- NaNbN2 [R-3m]: HSE06@PBE calculated bandgap energy 2.10 eV
- monoclinic Sn<sub>3</sub>ZrS<sub>8</sub> [C2/m, No. 12]: PBE0@PBE calculated bandgap energy 2.08 eV
- monoclinic ZnCd<sub>2</sub>BeSe<sub>4</sub> [Pm, No. 6]: HSE06@PBE calculated bandgap energy 1.76 eV
- hexagonal BN [P-6m2, No. 187], ultrathin sheet, 2 ML: PBE0@PBE calculated bandgap energy 6.41 eV [expt.: BN (P-6m2): optical gap = 6.1 eV (film, 1 layer, 10 K, deep-UV reflectance and photoluminescence)]
- Ga3P2As [P3m1]: DFT-LDA calculated bandgap energy 1.12 eV
- monoclinic ZrSi<sub>2</sub>N<sub>4</sub> [P2<sub>1</sub>/m, No. 11]: GGA-PBEsol calculated bandgap energy 1.88 eV
- Pb4SiGe [P4/mmm]: r²SCAN calculated bandgap energy 0.00 eV
- trigonal CdBrI [P3m1, No. 156], ultrathin sheet, 2 ML: PBE+D3 calculated bandgap energy 2.20 eV